Calculated properties

At the revTPSS level, Na3VH6 (R-3, #148) (on the lattice of Na3CrH6) shows a mean density of states in a window of roughly ±0.2 eV centred on EF of 0.549 states/eV per atom, a spin polarization near the Fermi level of 100 % and a maximum spin magnetic moment on a single atom of 1.746 μB.
According to DFT-r2SCAN, TaAlC2 (P4/mmm, #123) (on the lattice of HfAlC2) has a mean density of states in a window of roughly ±0.2 eV centred on EF of 0.225 states/eV per atom and an average band velocity magnitude at EF of 5.041 10⁵ m/s.
At the DFT-HSE06 level, Ba2As (I4/mmm, #139) shows a cell volume per atom of 38.2 A^3/atom. When it is measured, the volume is 38.07 Å³/atom (diffraction).
According to DFT-HSE06, Hf2AlSi2 (Immm, #71) (+1.6% biaxial strain in the (010) plane) has a computed band-gap energy of 0.00 eV.
According to DFT-r2SCAN, LaY4Cd (P4/mmm, #123) has a cell volume per atom of 31.8 A^3/atom.
According to DFT-r2SCAN, MgAl2ZrO6 (P-3m1, #164) has a theoretical density of 4.171 g/cm³, a ⟨dNN⟩ of 1.896 Å, a unit-cell parameter a of 3.288 Å, a lattice constant c of 11.29 Å and a mean Mg-site bond distance (CN = 6) of 2.172 Å.
At the DFT-HSE06 level, Cu2GeSSe2 (Imm2, #44) shows a cell volume per atom of 20.7 A^3/atom.
At the r2SCAN+SOC level, B19 TiPt (Pmma, #51) shows a mean density of states in a window of roughly ±0.2 eV centred on EF of 0.833 states/eV per atom and an average band velocity magnitude at EF of 3.600 10⁵ m/s.
At the SG4 level, Na3AgBr3I (Pm-3m, #221) (remark: doubtful: the cell and its end members may not have kept one structure) shows an enthalpy of mixing ΔH_mix from the Pm-3m end members Na4Br3I and Ag4Br3I of 36.90 meV per atom.
According to DFT-PBEsol, NaBGeO4 (I-4, #82) has a cell volume per atom of 11.5 A^3/atom.
At the PBEsol+D3(BJ) level, SrMg2As2 (I4/mmm, #139) shows a cell volume per atom of 22.6 A^3/atom.
At the DFT-HSE06 level, In2SeBr4 (I4/mmm, #139) shows a formation energy from the elements of -0.48 eV/atom.
At the optB88-vdW level, TiMnRhPb (F-43m, #216) shows a lowest optical-branch frequency at the BZ center (negative for an imaginary mode) of 171.9 cm⁻¹.
At the DFT-PBEsol level, TeSeO6 (R-3, #148) shows a lowest optical-branch frequency at the BZ center (negative for an imaginary mode) of 205.8 cm⁻¹.
According to DFT-r2SCAN, ordered Mg0.5Hg0.5Se0.5Te0.5 (R3m, #160) has a formation energy from the elements of -0.75 eV/atom.
At the DFT-PBEsol level, CaAu5Zn (I-4m2, #119) (on the lattice of SrAu5Zn) shows an e-ph resistivity at 300 K (I ∥ ab) of 19.69 μΩ cm, a ρph(300 K) along c of 26.50 μΩ cm, an electron-phonon coupling constant λ of 0.442 and an electronic mean free path ℓ at 300 K of 7.730 nm.
According to DFT-PBEsol, V3Cr2W7 (Immm, #71) has a lowest optical-branch frequency at the BZ center (negative for an imaginary mode) of 124.4 cm⁻¹.
At the DFT-r2SCAN level, Zn2Ge2P3Bi (C2, #5) shows a theoretical density of 5.372 g/cm³, a ⟨dNN⟩ of 2.397 Å, a unit-cell parameter a of 12.47 Å, a unit-cell parameter b of 5.623 Å, a lattice constant c of 5.694 Å and a lattice angle β of the conventional cell of 116.5 deg.
According to r2SCAN+D3(BJ)-ATM, MgCd5S2Te4 (P3m1, #156) has a lowest optical-branch frequency at the BZ center (negative for an imaginary mode) of 19.29 cm⁻¹.
According to GFN1-xTB (tight binding), InGa4N5 (R3m) has a single-crystal elastic constant C44 of 42.59 GPa, an isotropic Poisson ratio (VRH) of 0.283, an empirical-model Hv of 7.206 GPa, a longitudinal sound velocity vl (polycrystalline) of 5.289 km s⁻¹, a transverse elastic wave velocity in the polycrystal of 2.910 km s⁻¹ and a ΘD (elastic) of 403.9 K.
According to DFT-HSE06, LaCr2Si2C (P4/mmm, #123) (-1% uniaxial strain along [001]) has a mean density of states in a window of roughly ±0.2 eV centred on EF of 0.299 states/eV per atom, an energy relative to the unstrained structure of 1.416 meV per atom and an applied uniaxial stress (σ > 0 for tension) of -3.134 GPa.
According to PBEsol on HSE06 bands + spin-orbit coupling, ordered Sc0.5In0.25Al0.25N (C2/m, #12) has an orientation-averaged electron mobility at 300 K of 144.7 cm² V⁻¹ s⁻¹ and a directionally averaged hole mobility at 300 K of 83.77 cm² V⁻¹ s⁻¹.
According to SCAN, MnTe2 (P63/mmc) (remark: not the ground state; doubtful: it includes the strain energy of another functional's geometry) has a formation energy from the elements of -0.28 eV/atom. When MnTe2 (cubic, Pa-3) is measured, the formation enthalpy is -123.4 kJ/mol (298 K).
According to HSE12s, LuPdCuSn (F-43m, #216) has a computed band-gap energy of 0.00 eV.
According to DFT-PBEsol, InPS3Se (P1, #1) (+3% uniaxial strain along [001]) has a static k value of 10.0.
According to HSE12, ordered Ba0.5Sr0.5InAl (P4mm, #99) has a computed band-gap energy of 0.00 eV.
At the evGW0@r2SCAN level, two-layer pseudowollastonite (CaSiO3) shows a computed smallest direct gap of 7.644 eV.
At the DFT (LDA) level, Pb4GeS4Se (R3m, #160) shows a formation energy from the elements of -0.53 eV/atom.
At the DFT-r2SCAN level, RbAuC2 (P4/mmm, #123) (-3% uniaxial strain along [001]) shows a unit-cell parameter a of 4.495 Å, a lattice constant c of 5.035 Å, a theoretical density of 5.003 g/cm³, a ⟨dNN⟩ of 1.898 Å, a shortest C–neighbor distance in the first coordination shell of 1.224 Å and a longest C–X distance (X = first-shell neighbor) of 1.224 Å.
At the DFT-r2SCAN level, lithiowodginite (LiTa3O8) shows a mean electronic dielectric constant ε∞ of 4.717 and a long-wavelength index of refraction (isotropic average) of 2.172.
According to PBEsol+D3, I4Br3F (Imm2, #44) (remark: doubtful: it relaxed to a cell whose proportions differ from the given one's by over 8%) has an effective mass of electrons of 0.35 mₑ.
According to DFT-PBEsol, NdNi4In (F-43m, #216) has a net magnetic moment μ of 0.46 μB per atom.